DFT results

With phonons at Γ and the response to a field (r²SCAN+rVV10), we obtain for CaAl2Se4 (space group R-3m, no. 166) (temperature: 300, bands: hse06, carriers: holes, doping: 19) a static permittivity entered in the AMSET transport calculation of 8.5 and an effective polar phonon energy of 31 meV.

With r²SCAN+rVV10, we obtain for Li2CuAs (space group P63/mmc) a mean atomic volume of 14.6 Å3/atom.

With DFT-r2SCAN, we obtain for Hf2TiCS2 (space group R3m, no. 160) a cohesive energy per atom of 6.64 eV per atom and a DOS at the Fermi level of 0.067 per eV per atom.

Calculations on Ca3MgSi2 (space group Pmc2_1, no. 26) with r²SCAN+rVV10 yield a density of 2.23 g/cc, a decomposition energy ΔE_d (compound minus competing phases) of 10 meV per atom and a cohesive energy per atom of 3.54 eV per atom.

With DFT-r2SCAN, we obtain for AgNO3·H2O (space group C2) an electron effective mass in the lightest direction of 0.59 m_e, an effective electron mass m_n* in the direction of largest mass of 30.31 m_e, an electron effective mass for density of states calculations of 1.84 m_e, a splitting between the lowest and next conduction bands at the conduction band minimum of 0.63 eV, a minimum CB to CB+1 separation ΔE_min around the CBM of 0.57 eV and a m_h* along the lightest direction of 1.73 m_e.

Calculations on HfTiCH2 (space group P3m1, no. 156) (wavelength: 633, thickness: 10) with DFT-r2SCAN yield a lowest principal plasma energy of 3.94 eV, an optical reflectivity at a wavelength of 633 nm of 52 %, a localized surface plasmon resonance quality factor −ε_1/ε_2 at 633 nm of 0.07, a lightness L* of 75, an a* of 1 and a b* value of 9.

With r²SCAN+rVV10, we obtain for Y2Ga3Ge3 (space group Amm2, no. 38) an E_f of -0.40 eV per atom.

Calculations on Li2NiH5 (space group P4/mmm, no. 123) with DFT-r2SCAN yield a density of 2.02 g/cc, a decomposition energy ΔE_d (compound minus competing phases) of 20 meV per atom, a cohesive energy per atom of 2.71 eV per atom and a DOS at the Fermi level of 0.07 per eV per atom.

With DFT-PBEsol, we obtain for CaZn2Ga2 (space group I4/mmm) an electron-phonon resistivity at 300 K of 10.4 micro-ohm cm.

Calculations on Cu2BrCl (space group P-4m2, no. 115) with r²SCAN+D4 yield a net magnetization of 0.00 μ_B/atom.

Calculations on dysprosium trichloride (space group Cmcm, no. 63) with DFT-HSE06 (remark: 4f levels left out) yield a calculated band-gap energy of 4.80 eV.

With r²SCAN, averaged at 300 K, we obtain for CaMn2Bi2 (space group P-3m1, no. 164) a direction-averaged hole mass of 0.39 m_e.

Calculations on Na3Ti2O2(PO4)2F (space group Fmm2, no. 42) with DFT-r2SCAN yield a net magnetization of 0.00 μ_B/atom.

With DFT-r2SCAN, we obtain for Tl2SrI4 (space group I4/mmm, no. 139) an optical dielectric constant of 4.88.

With DFT-PBE, we obtain for LiPd2Ga2 (space group P-3m1, no. 164) a density of 7.32 g/cc, a decomposition energy ΔE_d (compound minus competing phases) of 63 meV per atom, a cohesive energy per atom of 3.41 eV per atom and a DOS at the Fermi level of 0.43 per eV per atom.

Calculations on Pb2WO5 (space group C2/m, no. 12) with r²SCAN, averaged at 300 K yield a direction-averaged hole mass of 2.21 m_e.

Calculations on TiO(C4O4) (space group P4, no. 75) with r²SCAN+rVV10 yield a density of 2.32 g/cc, a decomposition energy ΔE_d (compound minus competing phases) of 350 meV per atom and a cohesive energy per atom of 6.29 eV per atom.

With r²SCAN+rVV10, we obtain for GaSe (space group P-6m2) a mean atomic volume of 24.5 Å3/atom. Experimentally, it has a volume of 24.14 Å³/atom (diffraction).

Calculations on Li2PbSiO4 (space group I-42m, no. 121) with DD-r²SCANH with spin-orbit coupling yield a bandgap difference (lowest direct − fundamental, DD-r2SCANH) of 0.00 eV.

Calculations on KInBr2 (space group Cmcm, no. 63) with optB86b-vdW yield a calculated E_g^dir of 1.65 eV.

With DFT-HSE06, we obtain for Na2CuAlAs2 (space group Pmc2_1, no. 26) a net magnetization of 0.00 μ_B/atom.

Calculations on KRhO2 (space group R-3m, no. 166) (temperature: 300, grain: 20) with Boltzmann equation in PET-MAD, on a structure that the potential relaxed and DFT didn't yield a ratio of coherences' conductivity κ_C to total lattice thermal conductivity at 300 K (Boltzmann equation, machine-learned force field) of 0.0 %, a τ_4ph⁻¹/τ_tot⁻¹ for heat-carrying phonons at T = 300 K (machine-learned potential, Boltzmann equation) of 17 %, a Λ at κ_cum/κ_L = 0.5 (MLP-based phonon BTE, 300 K) of 62.6 nm and an average lattice thermal conductivity at 300 K for a grain size of 20 nm (BTE, machine-learning potential) of 11.13 W m⁻¹ K⁻¹.

With the Wannier-Mott model (on r²SCAN's masses and permittivity), we obtain for Ca2SnS3 (space group P-3m1, no. 164) an exciton Bohr radius (Wannier-Mott model) of 16.8 Å and a Wannier-Mott exciton binding energy of 0.066 eV.

With DFT-r2SCAN, we obtain for KNbWO6 (space group P1) (remark: without LO-TO splitting) a highest phonon wavenumber at q = 0 (without LO–TO splitting) of 973 cm-1.

With PBEsol, at 300 K with vibrations, we obtain for La3ScO (space group Pm-3m) a PBEsol volume at 300 K including vibrational effects of 25.83 Å3/atom.

Calculations on silver gallate (space group Pna2_1, no. 33) with DFT-r2SCAN yield an E_f of -1.33 eV per atom.

Calculations on Na5AlS4 (space group P-42m, no. 111) with DFT-HSE06 yield a calculated band-gap energy of 3.56 eV.

Calculations on palladium diselenide (space group Pnnm, no. 58) with DFT-r2SCAN yield a density of 7.04 g/cc, a decomposition energy ΔE_d (compound minus competing phases) of 52 meV per atom, a cohesive energy per atom of 3.33 eV per atom and a DOS at the Fermi level of 0.57 per eV per atom. When PdSe2 (distorted pyrite-type orthorhombic, Pbca) is measured, the density is 6.77 g/cm³.

Calculations on RaRu2B2 (space group I4/mmm, no. 139) with DFT-r2SCAN yield a net magnetization of 0.00 μ_B/atom.

With PBEsol, quasi-harmonic to first order, we obtain for PaScOs2 (space group Fm-3m, no. 225) an average α_L (PBEsol, 300–1000 K) of 7.2 10⁻⁶/K, an average linear thermal expansion coefficient at 300 K (PBEsol) of 7.0 10⁻⁶/K and an average Grüneisen parameter at 300 K (PBEsol) of 1.72.

With DFT-r2SCAN, we obtain for Sr2SmTaO6 (space group P21/c) (remark: without LO-TO splitting) a highest phonon wavenumber at q = 0 (without LO–TO splitting) of 789 cm-1.

Calculations on potassium hexafluorobismuthate(V) (space group Pmn2_1, no. 31) with r²SCAN+rVV10 yield a mean atomic volume of 17.2 Å3/atom. In experiments on KBiF6 (P-4c2), the volume is 17.33 Å³/atom (diffraction).